Within LDA, SrCu$_{2}$O$_{3}$ [Cmmm, orthorhombic] (remark: doubtful: it includes the strain energy of another functional's geometry) is found to have an enthalpy of formation of -1.6 eV per atom.
Within r²SCAN, Ta$_{2}$MnPd$_{9}$ [I4/mmm, tetragonal] (I4/mmm ordering, 67% unlike pairs) (remark: not the ground state) is found to have an enthalpy of formation of -0.5 eV per atom.
TlNiGaF$_{6}$ [P312, trigonal] was studied in r²SCAN, where its enthalpy of formation equals -2.5 eV per atom.
Experimentally, FeSi2 (β-lebeauite, Cmce) has a formation enthalpy of -19.4 kcal/mol (298 K). FeSi$_{2}$ [Fm$\bar{3}$m, cubic] was studied in PET-OMat-S (machine-learned potential), where its enthalpy of formation equals -0.3 eV per atom.
HfRuFeGe [F$\bar{4}$3m, cubic] was studied in RPA@r2SCAN, where its enthalpy of formation equals -0.5 eV per atom.
Ir3Al3Si [R-3m] was studied in optB86b-vdW (remark: doubtful: it includes the strain energy of another functional's geometry), where its enthalpy of formation equals -0.6 eV per atom.
Hf3S4SeTe [P3m1] was studied in r2SCAN-L (remark: doubtful: it includes the strain energy of another functional's geometry), where its enthalpy of formation equals -1.6 eV per atom.
Mg$_{2}$AuAlTe$_{4}$ [I$\bar{4}$2m, tetragonal] was studied in SevenNet-0 (machine-learned potential), where its enthalpy of formation equals -0.6 eV per atom.
Cd$_{4}$BeS$_{5}$ [I$\bar{4}$m2, tetragonal] was studied in PET-MAD-S 1.6+D3(BJ) (machine-learned potential), where its enthalpy of formation equals -0.9 eV per atom.
Pb$_{3}$Cd$_{2}$Se$_{5}$ [R$\bar{3}$m, rhombohedral] was studied in PBEsol, where its enthalpy of formation equals -0.5 eV per atom.
CuPbF$_{6}$ [P$\bar{3}$, trigonal] was studied in WC (remark: doubtful: it includes the strain energy of another functional's geometry), where its enthalpy of formation equals -1.7 eV per atom.
Sr$_{2}$MgTe$_{3}$ [P$\bar{3}$m1, trigonal] was studied in r²SCAN, where its enthalpy of formation equals -1.6 eV per atom.
In experiments on PtS (P42/mmc), the formation enthalpy is -81 kJ/mol, or -0.42 eV/atom (298 K, thermochemical tables). Within r²SCAN, PtS [Fm$\bar{3}$m, cubic] is found to have an enthalpy of formation of 0.0 eV per atom.
KAsO$_{3}$ [Immm, orthorhombic] was studied in r²SCAN, where its enthalpy of formation equals -1.5 eV per atom.
Within PBEsol, GaB2NP2 [P3m1] is found to have an enthalpy of formation of -0.5 eV per atom.
Within optB88-vdW, Ti$_{2}$SnSi$_{3}$C$_{6}$ [P1, triclinic] (remark: doubtful: it includes the strain energy of another functional's geometry) is found to have an enthalpy of formation of 0.4 eV per atom.